DFT results

With HSEsol, we obtain for β-InSe (space group P63/mmc) a calculated smallest direct gap of 1.048 eV. In the lab, InSe (P63/mmc) shows a band gap of 1.34 eV (12 K, photoluminescence). Calculations on a 2D slab of r-BN (space group R3m) (3-layer) with LDA (VWN) yield a calculated band gap of 4.05 eV. When BN (R3m) is measured, the optical gap is 6.15 eV (film, 1 layer, 4 K, deep-UV reflectance contrast). With optB88-vdW, we obtain for a 2D slab of HfSeTe (space group P3m1) (5-layer) a density of states within about 0.2 eV of the Fermi level of 0.166 states/eV per atom. With PBE, we obtain for Pb2SnSe2Te (space group I4/mmm) (remark: doubtful: it includes the strain energy of another functional's geometry) a formation energy of -0.42 eV/atom. Calculations on As substituting for S in wurtzite CdS (space group P63mc) (under -0.8% of biaxial strain in the (0001) plane, 12.5% As) with LDA yield a calculated widest gap near the Fermi level of 0.508 eV and a calculated gap between filled and empty levels of 0.000 eV. Experimentally, undoped CdS (greenockite, P63mc) has a band gap of 2.4 eV. With LDA, we obtain for the (010) surface of brookite TiO2 (space group Pbca) (13.8 Å film) a calculated smallest direct gap of 2.198 eV. Experiment gives bulk TiO2 (brookite, Pbca) a band gap of 3.2 eV (direct). With PBE0, we obtain for cubic CsPbCl3 a calculated band gap of 3.47 eV. Calculations on Pd4SnPbGe2 (space group Cc) with r2SCAN yield a density of states within about 0.4 eV of the Fermi level of 0.271 states/eV per atom. Calculations on In2CS (space group R3m) with PBE yield a shear modulus (Hill average) of 27.99 GPa, a Young's modulus (Hill average) of 73.18 GPa, an elastic constant C11 of 123.4 GPa, an elastic constant C12 of 53.91 GPa, an elastic constant C13 of 28.30 GPa and an elastic constant C33 of 107.7 GPa. Calculations on the neutral Ti vacancy in hexagonal TiB2 (Ti-rich environment, 24 atoms per supercell) with MACE-MPA-0 (machine-learned potential) yield a formation energy of 5.08 eV. With PBE+D3(BJ), we obtain for SO6I2 (space group C2/c) a volume of 16.5 Å³/atom. Calculations on Al substituting for Si in Mg2GeSiO6 (space group R3) (1 in 4) with r2SCAN (remark: doubtful: the cells may be in different spin or electronic states, so their differences needn't come from the stated change) yield a net spin moment of the cell of 0.000 μB and a largest spin moment on one atom of 0.000 μB.